Computed values

Crystal, Symmetry, System, Functional, Remark, Result, experiment
Sb₃Te₂Se₂ (110), "C2/m, monoclinic", 12.2 Å slab, DFT-PBEsol, -, work function 4.36 eV, -
HfTi₄Se₅Te₅, "P3m1, trigonal", "Vac_Se⁰ defect (site 1 of 5), periodic cell with 45 atoms", rev-vdW-DF2, -, density of states within about 0.4 eV of the Fermi level 0.552 states/eV per atom, -
Te, "P3₁21, trigonal", "In_Te defect, 1 in every 27 substituted", DFT-r2SCAN, -, lattice constant a 4.574 Å; lattice constant c 5.801 Å; mean distance from the doped site to its 2 nearest neighbours 2.947 Å; change in volume per atom -3.741 %, -
W2Pt4Ni3, C2/m, -, rVV10, -, density of states within about 0.4 eV of the Fermi level 0.567 states/eV per atom, -
Mg₂Pb₃S₄Se, "R3̄m, rhombohedral", -, DFT-PBEsol, -, lowest optical phonon at the zone centre (negative if imaginary) 36.58 cm⁻¹, -
ScMoO2, R-3m, "(10-10) surface, 8.7 Å film", DFT-r2SCAN, -, work function 4.06 eV, -
Ga₄NP₂As (010), "Cm, monoclinic", 9.3 Å slab, TASK, -, electron affinity 3.62 eV, -
Cs₂BaCd₂Te₄, "C2/m, monoclinic", -, DFT-PBEsol, -, elastic Debye temperature 134.8 K, -
FePd₉Ag₂, "P4/mmm, tetragonal", "Au_Ag defect, 1 in every 4 substituted", r²SCAN+rVV10, -, density of states within about 0.4 eV of the Fermi level 0.821 states/eV per atom; spin polarisation near the Fermi level -26.44 %; net spin moment of the cell 11.44 μB; largest spin moment on one atom 3.615 μB, -
Sn₂GeSi (001), "P2₁/m, monoclinic", "H-passivated thin film, t = 20.9 Å", DFT-HSE06, -, electron affinity 3.85 eV, -
EuRu2As2, I4/mmm, -, DFT-r2SCAN, -, magnetic moment 1.38 μB/atom, "saturation moment per atom 1.352 μB (polycrystal, 2 K, SQUID magnetometry in 10 kOe)"
MnPSe₄, "C2/m, monoclinic", "free-standing 2D crystal, 1L nanosheet", HSE12s, -, theoretical band gap 0.00 eV, -
Cu₂CdO₄, "I4₁/a, tetragonal", -, HISS+SOC, -, theoretical widest gap near the Fermi level 2.482 eV; theoretical gap between filled and empty levels 2.482 eV, -
BaAuCu, "P6̄m2, hexagonal", "Cd_Au defect, 1 in every 8 substituted", r²SCAN+SOC, doubtful, density of states within about 0.4 eV of the Fermi level 0.439 states/eV per atom, -
tetragonal YNbO₄, "I4₁/a, tetragonal", -, vdW-DF2, doubtful: it includes the strain energy of another functional's geometry, formation energy -3.58 eV/atom, -
Cu2In3Ga3P4S4, I222, -, DFT-PBEsol, -, formation energy -0.41 eV/atom, -
Sc4HfPd5, P4/mmm, "(101) surface, 12.8 Å film", PET-OMat-S (machine-learned potential), -, surface energy 1.44 J/m2, -
Hf2N2O, C2/m, "C substituting for N (next to 4 Hf and 1 N), 8.33% C", DFT-r2SCAN, -, net spin moment of the cell 0.999 μB; largest spin moment on one atom 0.256 μB, -
VMoC, "P3m1, trigonal", "Re_Mo defect, 16.7% Re-doped", optB86b-vdW, -, density of states within about 0.4 eV of the Fermi level 0.504 states/eV per atom, -
Y₂Pd₆B (0001), "R3̄m, rhombohedral", 4.6 Å slab, DFT-PBEsol, -, density of states within about 0.2 eV of the Fermi level 0.332 states/eV per atom, -
B₂S₂O₉, -, free-standing 2D crystal, DFT-PBEsol, -, ionization potential 9.47 eV, -
InGa₇N₈, "Pm, monoclinic", -, DFT-HSE06, -, theoretical widest gap near the Fermi level 2.577 eV; theoretical gap between filled and empty levels 2.577 eV, -
La₆AgGa, "I4/mmm, tetragonal", -, DFT-PBEsol, -, formation energy -0.20 eV/atom, -
rhombohedral LaAlO3, R-3c, "Pb substituting for Al, 25% Pb", DFT-PBEsol, "doubtful: the moment doesn't fit the electron count, so bands are partly filled on this k-mesh", net spin moment of the cell 0.757 μB; largest spin moment on one atom 0.154 μB, -
Ta₃Se₄ (112̄0), "P6₃/m, hexagonal", 10.0 Å slab, DFT-PBEsol, -, theoretical band gap 0.00 eV, -
BaMgAgGa, "R3m, rhombohedral", -, DFT (LDA), doubtful: it includes the strain energy of another functional's geometry, formation energy -0.30 eV/atom, -
Ni₂AuIn, "P4/mmm, tetragonal", "In_Au⁰ defect, periodic cell with 32 atoms", rMS-RPBEl, "doubtful: the average over energy may be far from the value at the Fermi level itself, and can even change the other way", density of states within about 0.4 eV of the Fermi level 0.463 states/eV per atom, -
CaRuBN, P4/nmm, "(100) surface, 7.1 Å film", DFT-HSE06, -, density of states within about 0.2 eV of the Fermi level 0.321 states/eV per atom, -
Cu₂CdGeTe₄, "I4̄2m, tetragonal", "Hg_Cu defect, 1 in every 8 substituted", MS-PBEl, -, theoretical gap between filled and empty levels 0.000 eV, -
PtNi₃O₆, "R3, rhombohedral", -, r²SCAN+rVV10, -, largest spin moment on one atom 1.603 μB, -
BeZnGe2As4, I-4, -, DFT-PBEsol, doubtful, mean electronic relative permittivity 14.80; long-wavelength refractive index (mean over directions) 3.848, -
BaMgGaSn₂ (100), "I4̄m2, tetragonal", 4.7 Å slab, DFT-PBEsol, -, work function 3.29 eV, -